DFT results

[DFT-HSE06] KTaO₂ (potassium tantalum oxide) (space group R-3m): calculated E_gap = 2.19 eV
[DFT-r2SCAN] TiMo₂N₂ (titanium molybdenum nitride) (space group R-3m): density ρ = 8.00 g/cm³, crystal binding energy relative to isolated atoms = 5.99 eV/atom, DOS at EF = 0.47 per eV per atom
[DFT-r2SCAN] Gd₂ReO₅ (gadolinium rhenium oxide) (space group I4/m): atomic volume = 13.6 A^3/atom [lab value: Gd2ReO5 (P4/n): volume 13.13 Å³/atom (diffraction)]
[r2SCAN+rVV10] CuNCl (space group Pbam): atomic volume = 21.6 A^3/atom
[DFT-r2SCAN] ErMgRuH₆ (erbium magnesium ruthenium hydride) (space group F-43m): atomic volume = 8.8 A^3/atom
[DFT-r2SCAN] intermetallic Nb₂Ni₃Al (space group P6₃/mmc): atomic volume = 13.3 A^3/atom
[r2SCAN+U] Ca₃Fe₇O₁₃ (calcium iron oxide) (space group Cm): atomic volume = 15.5 A^3/atom
[DFT-r2SCAN] BaTi₂Se₄ (barium titanium selenide) (space group P-1): largest atom-resolved magnetic moment = 0.86 μB, saturation magnetic polarisation Js = 0.13 T, absolute value of the spin polarization at EF = 100 %, E(lowest non-FM order) − E(FM) = 5 meV per magnetic atom